First-principles data

DFT (r2SCAN) gives tetragonal Ti4Nb3WCu4 (space group I4mm) a bulk modulus B0 of 158 GPa.
DFT-PBEsol predicts that cubic LaYCu2 (space group Fm-3m) has a bulk modulus B0 of 68 GPa.
DFT-PBEsol gives orthorhombic Ni2InSn2 (space group Pmmn) a bulk modulus B0 of 105 GPa.
DFT-PBEsol predicts that rhombohedral Rh3Al4 (space group R-3m) has a bulk modulus B0 of 171 GPa.
DFT-PBEsol gives orthorhombic FeRh2Al8 (space group Immm) (remark: not the ground state) a bulk modulus B0 of 139 GPa.
DFT-PBEsol gives Sc3Pd2Al3Si (space group P-62m) a bulk modulus B0 of 110 GPa.
DFT-PBEsol predicts that tetragonal BaMgBiF (space group P4/nmm) has a bulk modulus B0 of 39 GPa.
PET-MAD-S 1.6 (machine-learned potential) gives CaC2N2S2 (space group C2/c) a bulk modulus B0 of 32 GPa.
DFT-PBEsol predicts that tetragonal AuAg2In (space group I4/mmm) has a bulk modulus B0 of 115 GPa.
PET-OMAD-S (machine-learned potential) predicts that orthorhombic ordered Hg0.5Zn0.5S (space group Pna2_1) has a bulk modulus B0 of 67 GPa.
When ZnV2O6 (monoclinic ambient phase, C2/m) is measured, the bulk modulus is 129 GPa (300 K, high-pressure synchrotron powder XRD). MACE-MPA-0 (machine-learned potential) gives orthorhombic zinc metavanadate (space group Amm2) a bulk modulus B0 of 62 GPa.
DFT-PBEsol predicts that FeCo3 (space group P-3m1) has a bulk modulus B0 of 252 GPa.
SevenNet-l3i5 (machine-learned potential) predicts that monoclinic CaBi2O4 (space group C2/m) has a bulk modulus B0 of 49 GPa.
hybrid DFT (HSE06) predicts that LaMoN2 (space group P4/mmm) has a bulk modulus B0 of 199 GPa.
DFT-PBEsol gives monoclinic Tl5BiTe4 (space group C2/m) a bulk modulus B0 of 26 GPa.
PET-OMat-S+D3(BJ) (machine-learned potential) predicts that In3As2P (space group Cmc21) has a bulk modulus B0 of 56 GPa.
PET-OMat-S (machine-learned potential) gives InAl2GaP3As (space group Pm) a bulk modulus B0 of 70 GPa.
DFT-PBEsol predicts that hexagonal Pt2Pd7 (space group P-62m) has a bulk modulus B0 of 217 GPa.
rigid-ion Morse (force field) gives orthorhombic MgCaO2 (space group Pmmn) a bulk modulus B0 of 137 GPa.
PET-OMAD-S (machine-learned potential) predicts that tetragonal Ag2Zn2Sn (space group P4/mbm) has a bulk modulus B0 of 85 GPa.
SevenNet-l3i5 (machine-learned potential) gives Ca2PtAu (space group P21/m) a bulk modulus B0 of 55 GPa.
EAM (force field) gives monoclinic W7Mo5 (space group C2/m) a bulk modulus B0 of 291 GPa.
DFT (r2SCAN) predicts that tetragonal ordered Ga2P0.5Sb0.5Bi (space group P-42m) has a bulk modulus B0 of 53 GPa.
MACE-MPA-0 (machine-learned potential) gives hexagonal Y2Fe3Al (space group P6_3/mmc) a bulk modulus B0 of 86 GPa.
MACE-MPA-0 (machine-learned potential) predicts that trigonal Sc2Zr3N4 (space group P-3m1) (remark: doubtful: the cell is unstable against strain in DFT) has a bulk modulus B0 of 173 GPa.
SevenNet-l3i5 (machine-learned potential) predicts that cubic MgPtZn (space group F-43m) has a bulk modulus B0 of 94 GPa.
DFT-PBEsol predicts that Y2PtAl (space group P4/mmm) has a bulk modulus B0 of 87 GPa.
DFT-PBEsol gives NaSrPb3B3N6 (space group R-3m) a bulk modulus B0 of 82 GPa.
SevenNet-0 (machine-learned potential) gives tetragonal Y2Pd2Al (space group P4/mbm) a bulk modulus B0 of 86 GPa.
In experiments on KCl (Fm-3m), the bulk modulus is 17.4 GPa (rocksalt, 293 K). DFT (r2SCAN) predicts that rock-salt potassium chloride (space group Fm-3m) has a bulk modulus B0 of 19 GPa.
DFT-PBEsol predicts that monoclinic ordered Mg0.25Hg0.25Zn0.25Cd0.25S (space group Cm) has a bulk modulus B0 of 63 GPa.
MACE-MPA-0 (machine-learned potential) gives Ti4Cu9Ag3 (space group Pm-3m) a bulk modulus B0 of 129 GPa.